DFT (PBE) predicts that Ta5Al2C3 (R-3m) (+1% biaxial strain in the (0001) plane) has a lattice parameter along the a axis of 3.131 angstrom, a c of 49.49 angstrom, a volumetric mass density of 11.80 g/cm3, an average nearest-neighbor distance ⟨dNN⟩ of 2.333 angstrom, a shortest bond length from Ta to its first coordination sphere of 2.190 angstrom and a first-shell Ta bond distance (max.) of 2.233 angstrom. DFT (PBEsol) gives GaB4N5 (R3m) (-1% biaxial strain in the (10-10) plane) an electron effective mass of 0.46 m_0. DFT (PBEsol) gives SnInCo3S2 (R-3m, rhombohedral) a formation energy per atom of -0.46 eV per atom. DFT (PBEsol) gives an atomically thin sheet of germanium monoselenide a CBM depth below vacuum of 3.44 eV. r2SCAN meta-GGA gives Si2N2O (Cmc21) (-4.5% biaxial strain in the (001) plane) a calculated VBM–CBM gap of 6.18 eV. PET-OMat-S (machine-learned potential) predicts that Hg3Sb (Pmmm, orthorhombic) (at 4 GPa) (remark: doubtful: it relaxed to a cell whose proportions differ from the given one's by over 8%) has an atomic volume of 24.5 Å^3/atom. DFT (PBEsol) gives VHfO4 (P4/mmm, tetragonal) (at 12 GPa) a magnetization M of 0.17 μ_B/atom. PET-OMat-S (machine-learned potential) gives Pd3Ag2Cu7 (P-4m2) a second-order elastic constant C44 of 64.59 GPa. PBE+U predicts that AlGaMnO4 (Imma, orthorhombic) has a calculated k-mesh bandgap (can be wider than the actual bandgap, values under 0.1 eV given as 0) of 0.94 eV. PBE+D3(BJ) predicts that In8TeSSe6 (R3m, rhombohedral) (-3% (0001) biaxial strain, out-of-plane dimension fixed) has an electron effective mass of 0.10 m_0. DFT (PBE) predicts that ZrHf3O8 (I-42m, tetragonal) ((100) plane strained biaxially by +3%) has a c of 10.82 angstrom, a volumetric mass density of 8.734 g/cm3, an average nearest-neighbor distance ⟨dNN⟩ of 2.072 angstrom, a shortest bond length from Zr to its first coordination sphere of 2.082 angstrom, a first-shell Zr bond distance (max.) of 2.082 angstrom and an out-of-plane strain normal to (100) of -1.028 %. DFT (PBE) gives GaTa2Sc2As (F222, orthorhombic) ((010) plane strained biaxially by -1.6%) an elastic strain energy of 6.787 meV per atom and a direction-averaged in-plane stress σip (positive for tension) of -3.894 GPa. rev-vdW-DF2 predicts that MgGeO2 (P4/nmm, tetragonal) has a hole conductivity effective mass (directional harmonic mean) of 1.149 m_0. DFT (PBEsol) predicts that NbZrHf2Si4 (Pmm2, orthorhombic) has a DOS within ~0.2 eV of EF of 0.452 states/eV per atom. DFT-LDA gives Sn2SbAuTe5 (P3m1) an atomic volume of 28.0 Å^3/atom. DFT (PBEsol) gives HfWO5 (Pmn21) (-1% biaxial strain in the (010) plane) a lattice parameter along the a axis of 3.796 angstrom, a b lattice parameter of 3.923 angstrom, a c of 13.08 angstrom, a volumetric mass density of 7.541 g/cm3, an average nearest-neighbor distance ⟨dNN⟩ of 1.886 angstrom and a shortest bond length from Hf to its first coordination sphere of 1.970 angstrom. HSE06@PBE predicts that aluminum arsenide ((111) plane strained biaxially by +2%) has a calculated smallest valence-to-conduction band gap at the same k-point of 2.127 eV. When unstrained AlAs (zincblende, F-43m) is measured, the smallest direct gap is 3.03 eV (300 K, excitonic gap, high impurity content, photoluminescence). DFT (PBEsol) gives AlInPAs (Pmm2, orthorhombic) (uniaxial [001] strain of +1%, laterally clamped) (remark: without LO-TO splitting) an ω_max(Γ) of 392 1/cm. DFT (PBE) gives ZrMnO3 (R-3, rhombohedral) (lattice fixed to that of MnTiO3) (remark: doubtful) an electron effective mass of 1.66 m_0. PET-MAD-S 1.6 (machine-learned potential) predicts that 21R-silicon carbide ((0001) plane strained biaxially by +1.6%) has an atomic volume of 10.7 Å^3/atom. In the lab, unstrained SiC (P3m1) shows a volume of 10.34 Å³/atom (diffraction). DFT (PBEsol) gives Sr2Ca2As2O (Cmm2) an electron effective mass of 0.26 m_0. rev-vdW-DF2 predicts that Sn6SSe5 (Amm2, orthorhombic) ((001) plane strained biaxially by -3%) has an atomic volume of 25.1 Å^3/atom. MACE-MPA-0+D3(BJ) (machine-learned potential) gives 1T-tin(IV) sulfide ((0001) plane strained biaxially by -0.5%) a min. optical phonon freq. at Γ (imag. as negative) of 201.6 1/cm. LAK predicts that Zr3HfC4 (Pm-3m, cubic) (uniaxial [111] strain of +2%, laterally clamped) has a DOS within ~0.2 eV of EF of 0.097 states/eV per atom.